{"compound": "Na2BiNbO6", "space_group": "R3", "system": "Cu interstitial", "method": "SCAN", "remark": "in a cell of 20 atoms", "E_bind (single Cu interstitial) [eV]": 0.51, "effective volume of one added copper atom [Å³]": 19.5}
{"compound": "K2Ba10Sb(BO3)6I", "space_group": "I4/mcm", "method": "r²SCAN", "formation enthalpy [eV/atom]": -2.77}
{"compound": "MgZn4Te5", "space_group": "I-4", "method": "a fit to the RPA's screening (on r²SCAN's bands)", "screening wave vector [Å⁻¹]": 1.15}
{"compound": "Cu3TaO4(100)", "space_group": "C2/c", "method": "r²SCAN+U+rVV10", "ionization potential [eV]": 5.47}
{"compound": "TiReSi4(110)", "space_group": "P4/mmm", "method": "r²SCAN", "WF [eV]": 4.33}
{"compound": "HfZr3O8", "space_group": "P-1", "method": "DD-r²SCANH with spin-orbit coupling", "energy by which the lowest direct gap exceeds the band gap with the DD-r2SCANH functional [eV]": 0.06}
{"compound": "Ag16Cd8Ge7SeS32", "space_group": "P1", "system": "NM calculation", "method": "r²SCANh", "density ρ [g/cm³]": 4.75}
{"compound": "HfCo2Si2(105)", "space_group": "I4/mmm", "system": "NM calculation", "method": "r²SCAN", "WF [eV]": 4.22}
{"compound": "HfTi2ZnGa6Al2", "space_group": "Pmmm", "method": "r²SCAN", "density ρ [g/cm³]": 7.19, "formation energy with respect to competing phases [meV atom⁻¹]": 61, "cohesive energy [eV/atom]": 3.82, "DOS at the Fermi level [per eV per atom]": 0.40}
{"compound": "Hf3ZrO", "space_group": "Cm", "method": "r²SCAN", "net magnetization [μB per atom]": 0.00}
{"compound": "MgSiP2", "space_group": "Pmc21", "method": "r²SCAN", "net magnetization [μB per atom]": 0.00}
{"compound": "CuAu2TaTe4", "space_group": "I222", "method": "r²SCAN+rVV10", "volume per atom [Å³ per atom]": 28.5}
{"compound": "TlNb3O8", "space_group": "Cmm2", "method": "r²SCAN", "formation enthalpy [eV/atom]": -2.64}
{"compound": "Ti3Ga2Al", "space_group": "P4/mmm", "method": "r²SCAN", "formation enthalpy [eV/atom]": -0.50}
{"compound": "MoO3", "space_group": "P21/c", "system": "(001) surface", "method": "r²SCAN+U+rVV10", "surface energy per unit area [J/m^2]": 0.43}
{"compound": "MoSe4", "space_group": "P4/mcc", "method": "r²SCAN+rVV10", "formation enthalpy [eV/atom]": -0.27}
{"compound": "K2Sn2O3", "space_group": "P41212", "method": "r²SCAN+rVV10", "calculated E_g [eV]": 1.35}
{"compound": "copper tantalum nitride", "space_group": "I-42d", "method": "HSE06+D3", "calculated E_g [eV]": 1.16, "observed": "CuTaN2 (R-3m): optical gap = 1.5 eV (powder, diffuse reflectance)"}
{"compound": "HoGaPO", "space_group": "P63/mmc", "method": "r²SCAN", "density ρ [g/cm³]": 6.69, "formation energy with respect to competing phases [meV atom⁻¹]": -4}
{"compound": "CaNd3Ru4O12", "space_group": "Pm", "method": "r²SCAN", "remark": "4f moments left out", "net magnetization [μB per atom]": 0.25}
{"compound": "Fe4NiSb4", "space_group": "I4/m", "method": "r²SCAN", "K_0 [GPa]": 63}
{"compound": "SrZn3Te4", "space_group": "I-42m", "method": "HSE06", "calculated E_g [eV]": 1.86}
{"compound": "Bi7O8(SO4)3", "space_group": "P1", "method": "r²SCAN", "net magnetization [μB per atom]": 0.00}
{"compound": "cadmium pyroniobate(100)", "space_group": "I41md", "method": "r²SCAN", "surface energy per unit area [J/m^2]": 1.14}